* SnVO3 (space group P4mm): r2SCAN+rVV10 largest site-resolved magnetic moment 0.69 Bohr magnetons, net magnetization 0.00 T, energy gain of the FM state over the most stable alternative spin configuration -15.4 meV per magnetic atom
* Y<sub>6</sub>Co<sub>2</sub>Ga (space group Immm, orthorhombic): DFT (r2SCAN) largest site-resolved magnetic moment 1.16 Bohr magnetons, net magnetization 0.00 T, magnitude of the spin polarisation of the Fermi-level density of states 0.0 %, energy gain of the FM state over the most stable alternative spin configuration -2 meV per magnetic atom
* CsIr(PO4)2 (space group C2/m): hybrid DFT (HSE06) largest site-resolved magnetic moment 0.83 Bohr magnetons, net magnetization 0.00 T, energy gain of the FM state over the most stable alternative spin configuration -49 meV per magnetic atom
* Fe<sub>2</sub>O(AsO<sub>4</sub>) (space group Pnma, orthorhombic): r2SCAN+U largest site-resolved magnetic moment 3.82 Bohr magnetons, net magnetization 0.00 T, energy gain of the FM state over the most stable alternative spin configuration -82 meV per magnetic atom
* Ni<sub>7</sub>O<sub>8</sub> (space group P4/mmm, tetragonal): r2SCAN+U largest site-resolved magnetic moment 1.70 Bohr magnetons, magnitude of the spin polarisation of the Fermi-level density of states 74 %
* EuAl<sub>2</sub>Te<sub>4</sub> (space group I422, tetragonal): DFT (PBE) largest site-resolved magnetic moment 6.94 Bohr magnetons, net magnetization 0.00 T, energy gain of the FM state over the most stable alternative spin configuration -1 meV per magnetic atom
* Pb<sub>2</sub>CuMoO<sub>6</sub> (space group C2/c, monoclinic): DFT (r2SCAN) largest site-resolved magnetic moment 0.63 Bohr magnetons, net magnetization 0.00 T, energy gain of the FM state over the most stable alternative spin configuration -12 meV per magnetic atom
* Mn<sub>4</sub>AsCl<sub>5</sub> (space group P31m, trigonal): r2SCAN+U largest site-resolved magnetic moment 4.35 Bohr magnetons, net magnetization 0.00 T, energy gain of the FM state over the most stable alternative spin configuration -39 meV per magnetic atom
* K<sub>2</sub>AgF<sub>5</sub> (space group P4/mmm, tetragonal): DFT (r2SCAN) largest site-resolved magnetic moment 0.76 Bohr magnetons, net magnetization 0.00 T
* MAX-phase Cr<sub>2</sub>GaN: r2SCAN+rVV10 largest site-resolved magnetic moment 2.17 Bohr magnetons, net magnetization 0.00 T, magnitude of the spin polarisation of the Fermi-level density of states 0.0 %, energy gain of the FM state over the most stable alternative spin configuration -159 meV per magnetic atom; vs measured: ordered moment 1.56 μB (for Cr, 6 K, neutron powder diffraction)
* Li<sub>3</sub>NiF<sub>6</sub> (space group C2/m, monoclinic): r2SCAN+U (remark: the magnetic order is undecided) largest site-resolved magnetic moment 1.73 Bohr magnetons, net magnetization 0.12 T, energy gain of the FM state over the most stable alternative spin configuration 0.0 meV per magnetic atom
* RbCuCl<sub>3</sub> (space group P2<sub>1</sub>/c, monoclinic): r2SCAN+rVV10 largest site-resolved magnetic moment 0.58 Bohr magnetons, net magnetization 0.00 T, energy gain of the FM state over the most stable alternative spin configuration -2 meV per magnetic atom
* RbCo(SeO4)2 (space group P-3): r2SCAN+U (remark: the magnetic order is undecided) largest site-resolved magnetic moment 3.07 Bohr magnetons, net magnetization 0.25 T, energy gain of the FM state over the most stable alternative spin configuration 0.0 meV per magnetic atom
* Hf<sub>2</sub>Os<sub>5</sub>B<sub>2</sub> (space group P4/mmm, tetragonal): DFT (r2SCAN) largest site-resolved magnetic moment 0.65 Bohr magnetons, net magnetization 0.01 T, magnitude of the spin polarisation of the Fermi-level density of states 26 %
* Ba<sub>2</sub>BiCoO<sub>6</sub> (space group I4/mmm, tetragonal): PBE+U largest site-resolved magnetic moment 2.70 Bohr magnetons, net magnetization 0.00 T, energy gain of the FM state over the most stable alternative spin configuration -136 meV per magnetic atom
* CrTiCl<sub>4</sub> (space group C2/c, monoclinic): r2SCAN+U+rVV10 largest site-resolved magnetic moment 3.44 Bohr magnetons, net magnetization 0.00 T, energy gain of the FM state over the most stable alternative spin configuration -31 meV per magnetic atom
* PbCu<sub>3</sub>O<sub>4</sub> (space group Imma, orthorhombic): DFT (r2SCAN) largest site-resolved magnetic moment 0.58 Bohr magnetons, net magnetization 0.00 T, energy gain of the FM state over the most stable alternative spin configuration -56 meV per magnetic atom
* TiVCl<sub>4</sub> (space group P2/c, monoclinic): r2SCAN+U+rVV10 largest site-resolved magnetic moment 2.38 Bohr magnetons, net magnetization 0.00 T, energy gain of the FM state over the most stable alternative spin configuration -141 meV per magnetic atom
* Cs2KZrF6 (space group I4/mmm): DFT (r2SCAN) (remark: the magnetic order is undecided) largest site-resolved magnetic moment 0.40 Bohr magnetons, net magnetization 0.00 T, energy gain of the FM state over the most stable alternative spin configuration 0.0 meV per magnetic atom
* Li<sub>2</sub>CoSiO<sub>4</sub> (space group Pmn2<sub>1</sub>, orthorhombic): DFT (r2SCAN) largest site-resolved magnetic moment 2.45 Bohr magnetons, net magnetization 0.00 T, energy gain of the FM state over the most stable alternative spin configuration -9 meV per magnetic atom
* Cr2O3 (space group R-3c): r2SCAN+U+rVV10 largest site-resolved magnetic moment 2.38 Bohr magnetons, net magnetization 0.00 T, energy gain of the FM state over the most stable alternative spin configuration -49 meV per magnetic atom; vs measured: ordered moment 2.76 μB (for Cr, extrapolated to 0 K)
* Sr<sub>2</sub>BiNiO<sub>6</sub> (space group I4/m, tetragonal): DFT (r2SCAN) largest site-resolved magnetic moment 1.43 Bohr magnetons, net magnetization 0.00 T, energy gain of the FM state over the most stable alternative spin configuration -2 meV per magnetic atom
* Li3FeSiO5 (space group P1): r2SCAN+U largest site-resolved magnetic moment 3.93 Bohr magnetons, net magnetization 0.00 T, energy gain of the FM state over the most stable alternative spin configuration -65 meV per magnetic atom
* MnSe<sub>2</sub>O<sub>5</sub> (space group Fdd2, orthorhombic): r2SCAN+U largest site-resolved magnetic moment 4.18 Bohr magnetons, net magnetization 0.00 T, energy gain of the FM state over the most stable alternative spin configuration -5 meV per magnetic atom
* MnSn2O6 (space group P42/mnm): DFT (r2SCAN) largest site-resolved magnetic moment 2.55 Bohr magnetons, net magnetization 0.35 T, energy gain of the FM state over the most stable alternative spin configuration 1 meV per magnetic atom
* RuI<sub>2</sub>F<sub>2</sub> (space group Cmmm, orthorhombic): DFT (r2SCAN) largest site-resolved magnetic moment 1.11 Bohr magnetons, net magnetization 0.00 T, energy gain of the FM state over the most stable alternative spin configuration -27 meV per magnetic atom
* LiGdTi2O6 (space group P21/m): r2SCAN+U (remark: the magnetic order is undecided) largest site-resolved magnetic moment 6.87 Bohr magnetons, net magnetization 0.00 T, energy gain of the FM state over the most stable alternative spin configuration 0.0 meV per magnetic atom
* Eu<sub>2</sub>GeSe<sub>4</sub> (space group P2<sub>1</sub>, monoclinic): r2SCAN+rVV10 largest site-resolved magnetic moment 6.86 Bohr magnetons, net magnetization 0.86 T, energy gain of the FM state over the most stable alternative spin configuration 1 meV per magnetic atom; vs measured: ordered moment 6.92 μB (for Eu, 2.2 K, saturation magnetisation at 5.5 T)
* KMn<sub>2</sub>Cd<sub>2</sub>P<sub>3</sub> (space group R3m, rhombohedral): r2SCAN+rVV10 largest site-resolved magnetic moment 3.97 Bohr magnetons, net magnetization 0.00 T, energy gain of the FM state over the most stable alternative spin configuration -349 meV per magnetic atom
* TlFe<sub>2</sub>F<sub>7</sub> (space group Pmc2<sub>1</sub>, orthorhombic): r2SCAN+U largest site-resolved magnetic moment 4.04 Bohr magnetons, net magnetization 0.00 T, energy gain of the FM state over the most stable alternative spin configuration -104.7 meV per magnetic atom
* UPtAs (space group Cc, monoclinic): DFT (r2SCAN) largest site-resolved magnetic moment 2.48 Bohr magnetons, net magnetization 0.51 T, magnitude of the spin polarisation of the Fermi-level density of states 64 %, energy gain of the FM state over the most stable alternative spin configuration 4 meV per magnetic atom
* CoNiSi (space group P-62m, hexagonal): DFT (PBE) largest site-resolved magnetic moment 0.48 Bohr magnetons, net magnetization 0.20 T, magnitude of the spin polarisation of the Fermi-level density of states 41 %, energy gain of the FM state over the most stable alternative spin configuration 5 meV per magnetic atom